DFT results

Zr2SSeTe2 (P3m1), [1-100] axis strained uniaxially by +1% / optB88-vdW (remark: doubtful) / density of states within about 0.2 eV of the Fermi energy 0.173 states/eV per atom
ZrHfPb2O6 (P4/mmm) / PBE / formation energy from the elements -2.45 eV/atom
Hf3SrBa2O9 (P4/mmm) / PBE (remark: doubtful) / formation energy from the elements -3.31 eV/atom
AgTi2 (I4/mmm), ε_biax = -1% in the (001) plane / PBE / density of states within about 0.2 eV of the Fermi energy 0.759 states/eV per atom / average band velocity magnitude at EF 3.213 10⁵ m/s
trigonal Se / r²SCAN / cell volume per atom 29.1 Å^3/atom [measured: volume = 27.26 Å³/atom (diffraction)]
GeWS2Te2 (P3m1) / rev-vdW-DF2 / ρ_calc 7.056 g/cc / mean nearest-neighbour distance 2.660 Å / a-axis length 3.447 Å / c lattice constant 13.17 Å / average of the 12 shortest interatomic distances from the Ge site 3.153 Å
NbTi3ZrN5 (I4mm), ε_biax = -3% in the (001) plane / PW91 / density of states within about 0.2 eV of the Fermi energy 0.335 states/eV per atom
SnTiS4 (P-3m1) / GW (G0W0 from PBE) / calculated direct gap Eg,dir 1.585 eV